[AM05] SrHSeBr (space group P63mc): C13 = 15.10 GPa, C33 = 19.52 GPa, C44 = 10.55 GPa, Poisson's ratio ν_H in the Hill approximation = 0.396
[r2SCAN] CuNi6Pt (space group P4/mmm): C13 = 173.8 GPa, C33 = 283.0 GPa, C44 = 133.4 GPa, maximum local spin moment = 0.774 μ_B, Poisson's ratio ν_H in the Hill approximation = 0.303, polycrystalline P-wave velocity = 5.525 km s⁻¹
[PBEsol] Fe3Mn (space group P63/mmc) (remark: doubtful): C13 = 82.58 GPa, C33 = 512.1 GPa, C44 = 177.9 GPa, maximum local spin moment = 1.132 μ_B, Poisson's ratio ν_H in the Hill approximation = 0.194, polycrystalline P-wave velocity = 7.317 km s⁻¹
[PBEsol] Ga3Co2Mn (space group P4/mmm): C13 = 153.6 GPa, C33 = 190.6 GPa, C44 = 120.1 GPa, maximum local spin moment = 2.348 μ_B, Poisson's ratio ν_H in the Hill approximation = 0.305, polycrystalline P-wave velocity = 5.616 km s⁻¹
[r2SCAN] CoFe2LaC (space group P4/mmm): C13 = 89.23 GPa, C33 = 191.8 GPa, C44 = 3.18 GPa, maximum local spin moment = 2.595 μ_B, Poisson's ratio ν_H in the Hill approximation = 0.435
[PBEsol] AuCs5As2 (space group R-3m): C13 = 5.73 GPa, C33 = 40.37 GPa, C44 = 3.87 GPa, Poisson's ratio ν_H in the Hill approximation = 0.326, polycrystalline P-wave velocity = 2.179 km s⁻¹, transverse wave speed c_T in a polycrystalline solid = 1.107 km s⁻¹
[PBEsol+D3(BJ)] SnZnO3 (space group R32): C13 = 115.2 GPa, C33 = 237.2 GPa, C44 = 59.27 GPa, Poisson's ratio ν_H in the Hill approximation = 0.341, polycrystalline P-wave velocity = 6.138 km s⁻¹, transverse wave speed c_T in a polycrystalline solid = 3.018 km s⁻¹
[PBEsol] Co3NbTaCa (space group I4/mmm): C13 = 80.12 GPa, C33 = 203.6 GPa, C44 = 37.97 GPa, maximum local spin moment = 1.113 μ_B, Poisson's ratio ν_H in the Hill approximation = 0.335, polycrystalline P-wave velocity = 4.713 km s⁻¹
[PBEsol] AuNi3 (space group P63/mmc), constrained to the Ni3In lattice: C13 = 131.8 GPa, C33 = 296.6 GPa, C44 = 49.89 GPa, maximum local spin moment = 0.541 μ_B, Poisson's ratio ν_H in the Hill approximation = 0.378, polycrystalline P-wave velocity = 4.348 km s⁻¹
[r2SCAN] PdCu2Ag (space group P4/mmm): C13 = 141.9 GPa, C33 = 159.1 GPa, C44 = 82.52 GPa, Poisson's ratio ν_H in the Hill approximation = 0.364, polycrystalline P-wave velocity = 4.527 km s⁻¹, transverse wave speed c_T in a polycrystalline solid = 2.091 km s⁻¹
[r2SCAN] Tl2AgMnTe4 (space group I-42m): C13 = 29.42 GPa, C33 = 35.31 GPa, C44 = 13.57 GPa, maximum local spin moment = 4.367 μ_B, Poisson's ratio ν_H in the Hill approximation = 0.383, polycrystalline P-wave velocity = 2.651 km s⁻¹
[HSE06] SrIn (space group R-3m), started as R-3m: C13 = 15.23 GPa, C33 = 21.66 GPa, C44 = 25.28 GPa, Poisson's ratio ν_H in the Hill approximation = 0.219, polycrystalline P-wave velocity = 3.056 km s⁻¹, transverse wave speed c_T in a polycrystalline solid = 1.833 km s⁻¹
[PBEsol] Ga4Fe5Mn (space group P4/mmm): C13 = 165.6 GPa, C33 = 281.6 GPa, C44 = 146.0 GPa, maximum local spin moment = 2.021 μ_B, Poisson's ratio ν_H in the Hill approximation = 0.296, polycrystalline P-wave velocity = 6.108 km s⁻¹
[HSE06] Co2B (space group I4/mcm): C13 = 194.6 GPa, C33 = 358.5 GPa, C44 = 135.7 GPa, maximum local spin moment = 1.664 μ_B, Poisson's ratio ν_H in the Hill approximation = 0.292, polycrystalline P-wave velocity = 7.271 km s⁻¹; vs experimental value: ordered moment = 0.81 μB (single crystal, for Co, magnetometry)
[PBEsol] Al7P4Sb3 (space group R3): C13 = 38.15 GPa, C33 = 135.3 GPa, C44 = 32.95 GPa, Poisson's ratio ν_H in the Hill approximation = 0.275, estimated Vickers hardness (empirical correlation) = 5.603 GPa, polycrystalline P-wave velocity = 5.950 km s⁻¹
[GFN1-xTB (tight binding)] W3MoS7Te (space group P3m1) (remark: doubtful: it relaxed to a cell whose proportions differ from the given one's by over 8%): C13 = 16.31 GPa, C33 = 103.8 GPa, C44 = 13.04 GPa, Poisson's ratio ν_H in the Hill approximation = 0.254
[PBEsol] YbSbO4 (space group I41/amd): C13 = 99.96 GPa, C33 = 310.3 GPa, C44 = 57.24 GPa, Poisson's ratio ν_H in the Hill approximation = 0.348, polycrystalline P-wave velocity = 5.405 km s⁻¹, transverse wave speed c_T in a polycrystalline solid = 2.609 km s⁻¹
[rev-vdW-DF2] rhombohedral YOCl: C13 = 15.57 GPa, C33 = 38.96 GPa, C44 = 8.85 GPa, Poisson's ratio ν_H in the Hill approximation = 0.284
[HSE06] Pd2AuSn (space group P4/mmm) (remark: doubtful: it relaxed to a cell whose proportions differ from the given one's by over 8%): C13 = 150.4 GPa, C33 = 169.9 GPa, C44 = 68.38 GPa, Poisson's ratio ν_H in the Hill approximation = 0.411, polycrystalline P-wave velocity = 3.767 km s⁻¹, transverse wave speed c_T in a polycrystalline solid = 1.462 km s⁻¹
[r2SCAN] VKSe2 (space group P63/mmc): C13 = 25.60 GPa, C33 = 140.2 GPa, C44 = 38.77 GPa, Poisson's ratio ν_H in the Hill approximation = 0.226, polycrystalline P-wave velocity = 4.867 km s⁻¹, transverse wave speed c_T in a polycrystalline solid = 2.897 km s⁻¹
[r2SCAN] InSnO3 (space group P-31m): C13 = 57.91 GPa, C33 = 119.4 GPa, C44 = 17.65 GPa, Poisson's ratio ν_H in the Hill approximation = 0.346, polycrystalline P-wave velocity = 4.945 km s⁻¹, transverse wave speed c_T in a polycrystalline solid = 2.397 km s⁻¹
[r2SCAN] K2InH5 (space group P4/mmm): C13 = 9.19 GPa, C33 = 60.81 GPa, C44 = 9.93 GPa, Poisson's ratio ν_H in the Hill approximation = 0.247, polycrystalline P-wave velocity = 3.725 km s⁻¹, transverse wave speed c_T in a polycrystalline solid = 2.159 km s⁻¹
[r2SCAN] PdCo3Mn4 (space group P4/mmm): C13 = 129.8 GPa, C33 = 266.9 GPa, C44 = 112.1 GPa, maximum local spin moment = 3.681 μ_B, orbital moment of the most magnetic element = 0.007 μ_B, Poisson's ratio ν_H in the Hill approximation = 0.274
[rVV10+SOC] SrPb2Te3 (space group P-3m1), on the lattice of SrSn2Te3: C13 = 35.73 GPa, C33 = 61.15 GPa, C44 = 38.13 GPa, Poisson's ratio ν_H in the Hill approximation = 0.280, polycrystalline P-wave velocity = 3.260 km s⁻¹, transverse wave speed c_T in a polycrystalline solid = 1.801 km s⁻¹